Computed values

| Crystal | Space group | Method | Formation energy [eV/atom] | lab value |
|---|---|---|---|---|
| cubic KI | Fm-3m | optB88-vdW | -1.6 | formation enthalpy = -330 kJ/mol (298 K, thermochemical table) |
| cubic Ba₂ZnWO₆ | Fm-3m | DFT-r2SCAN | -2.7 | - |
| double perovskite Sr₂YbNbO₆ | - | r2SCAN+D3 | -3.3 | - |
| rock-salt LaSe | Fm-3m | PET-OMat (a learned potential that was trained on PBE), at its own relaxed structure and not DFT's | -2.0 | formation enthalpy = -398.5 kJ/mol (298 K) |